Computed values

Q: What does DFT-PBEsol give for a sheet of GeTiO3?
A: The computed energy gap is 1.78 eV.

Experimentally, CoPt (P4/mmm) has a volume of 13.34 Å³/atom (diffraction).
Task: estimate the WC result for CoPt (space group Pm-3m, cubic).
Answer: volume 13.2 Å3/atom

Q: What does rVV10 give for BiBr (space group C2/m, monoclinic) (lattice fixed to that of BiI)?
A: The computed min. direct gap is 0.235 eV.

Q: What does DFT-PBEsol give for MgZn3O4 (space group R3m, rhombohedral) (uniaxial strain ∥ [1-100]: -2%) (remark: doubtful: the differences between the cells may be largely numerical noise or rounding)?
A: The harmonic mean of the directional hole effective masses is 0.558 m_e.

Q: What does rSCAN give for H3Cu2O3Br (space group R-3m, rhombohedral)?
A: The DOS near EF (about ±0.4 eV) is 0.419 states/eV per atom.

Task: estimate the PET-OMAD-S (machine-learned potential) result for Sn2Ge3SiN8 (space group Cm, monoclinic) (+0.5% isotropic strain within the (001) plane).
Answer: volume 10.8 Å3/atom

Task: estimate the DFT-PBE result for a sheet of Bi2InSbTe6 (+0.5% biaxial strain in its plane) (remark: doubtful).
Answer: CBM depth below vacuum 4.87 eV

Q: What does revTPSS give for cubic PbHfO3 (space group Pm-3m)?
A: The electron band mass is 0.26 m_e.

Q: What does DFT-PBE give for PtNiCu2 (space group C2/m, monoclinic) (at p = 1.5 GPa)?
A: The Fermi-level density of states is 0.584 states/eV per atom and the mean Fermi velocity ⟨vF⟩ is 4.628 10⁵ m/s.

In the lab, unstrained Cu2O (Pn-3m) shows a volume of 12.96 Å³/atom (diffraction).
Q: What does PBE+D3 give for cuprite Cu2O (+4.5% isotropic strain within the (001) plane)?
A: The volume is 13.3 Å3/atom.

In experiments on unstrained CrF2 (distorted rutile, P21/c), the ordered moment is 4 μB (for Cr).
Q: What does DFT-r2SCAN give for CrF2 (space group P21/c) (+2.25% uniaxial strain along [100], other dimensions held)?
A: The maximum spin magnetic moment on a single atom is 3.769 μ_B, the E(ε) − E(0) is 1.267 meV/atom and the uniaxial stress (tension positive) is 2.062 GPa.

Q: What does DFT (LDA) give for Tl2Na2OBr2 (space group I4/mmm, tetragonal)?
A: The electron band mass is 0.61 m_e.

Task: estimate the DFT-PBE result for In3Ga3N4As2 (space group P3m1, trigonal) (-0.5% isotropic strain within the (10-10) plane).
Answer: lattice constant c 18.07 Å, ρ 5.987 g/cm^3, average nearest-neighbor distance 2.190 Å, shortest As–neighbor distance in the first coordination shell 2.362 Å, largest As–ligand distance in the first coordination shell 2.511 Å and lattice strain Δd/d0 of the (10-10) planes 0.392 %

Q: What does GLLB-SC give for Sr2SnS4 (space group Ama2) (+2% uniaxial strain along [100], other dimensions held)?
A: The electron band mass is 0.58 m_e.

Q: What does HSE06@PBE give for Mg2CdZnS4 (space group I-42m) (-2.4% biaxial strain in the (001) plane)?
A: The computed energy gap is 3.30 eV.

As measured, Al (Fm-3m) has a bulk modulus of 76 GPa (polycrystal, average value).
Task: estimate the DFT-r2SCAN result for dhcp Al (space group P63/mmc, hexagonal) (initial space group P63/mmc).
Answer: B0 92 GPa

Q: What does PET-MAD-S 1.6+D3(BJ) (machine-learned potential) give for In2SeS (space group P-6m2, hexagonal)?
A: The C44 is 9.60 GPa and the Hill-averaged Poisson ratio is 0.278.

Task: estimate the DFT-PBEsol result for A15 Zr3Sn (space group Pm-3n).
Answer: DOS near EF (about ±0.2 eV) 1.384 states/eV per atom

Q: What does MACE-MPA-0 (machine-learned potential) give for Sn2Pb7Si (space group R3m, rhombohedral)?
A: The lowest optical-branch frequency at the BZ center (negative for an imaginary mode) is 13.08 cm⁻¹.

Task: estimate the DFT-PBE result for rock-salt InN (at p = 3 GPa) (remark: doubtful).
Answer: DOS near EF (about ±0.2 eV) 0.011 states/eV per atom

Task: estimate the MACE-MPA-0 (machine-learned potential) result for Zr2Ge2SeO (space group P4mm, tetragonal).
Answer: formation energy -1.18 eV per atom

Q: What does DFT-r2SCAN give for CdSnGe2O7 (space group C2, monoclinic) (+2% uniaxial deformation along [100], cell otherwise fixed)?
A: The computed energy gap is 2.44 eV.

Task: estimate the DFT-PBEsol result for BaTiSi3O9 (space group P-6c2) (-0.5% biaxial strain in the (10-10) plane).
Answer: computed energy gap 3.30 eV

Task: estimate the DFT-PBE result for δ-MoN (space group P63mc, hexagonal) (+1.6% isotropic strain within the (0001) plane).
Answer: DOS near EF (about ±0.4 eV) 0.381 states/eV per atom

Task: estimate the PET-OMat-S (machine-learned potential) result for Pb11Si (space group P1, triclinic).
Answer: formation energy 0.10 eV per atom

Q: What does DFT-PBE give for SnSi3C4 (space group P3m1)?
A: The cell length a is 3.217 Å, the lattice constant c is 10.61 Å, the ρ is 4.383 g/cm^3, the average nearest-neighbor distance is 1.918 Å, the shortest Si–neighbor distance in the first coordination shell is 1.859 Å and the largest Si–ligand distance in the first coordination shell is 1.957 Å.

Q: What does DFT-PBEsol give for HgSiBi2 (space group P3m1, trigonal)?
A: The ρ is 7.930 g/cm^3, the average nearest-neighbor distance is 2.735 Å, the cell length a is 4.554 Å, the lattice constant c is 7.541 Å and the ⟨dNN⟩ (Hg site, 4-fold coordination) is 2.831 Å.

In experiments on unstrained SiO2 (C2221), the volume is 15.08 Å³/atom (diffraction).
Task: estimate the DFT-PBE result for SiO2 (space group C2221) (-1% biaxial strain in the (001) plane).
Answer: volume 15.4 Å3/atom

Task: estimate the SevenNet-l3i5 (machine-learned potential) result for ScInBi2O6 (space group R3, rhombohedral) (applied [0001]–[11-20] shear of +2.25%).
Answer: E(ε) − E(0) 0.959 meV/atom and σ_shear 0.946 GPa

Q: What does DFT-PBE give for TiTaRu2 (space group P4/mmm, tetragonal)?
A: The volume is 15.3 Å3/atom.

Q: What does DFT-PBE give for Cs2Zn3N2Se (space group P6/mmm, hexagonal)?
A: The cell length a is 6.315 Å, the ρ is 3.859 g/cm^3 and the average nearest-neighbor distance is 2.481 Å.

Q: What does MACE-MPA-0 (machine-learned potential) give for cubic ZnZrF6?
A: The Hill-averaged shear modulus GH is 29.26 GPa, the Hill Young's modulus EH is 78.04 GPa, the C11 is 159.3 GPa, the C12 is 37.40 GPa, the C44 is 17.03 GPa and the Hill-averaged Poisson ratio is 0.333.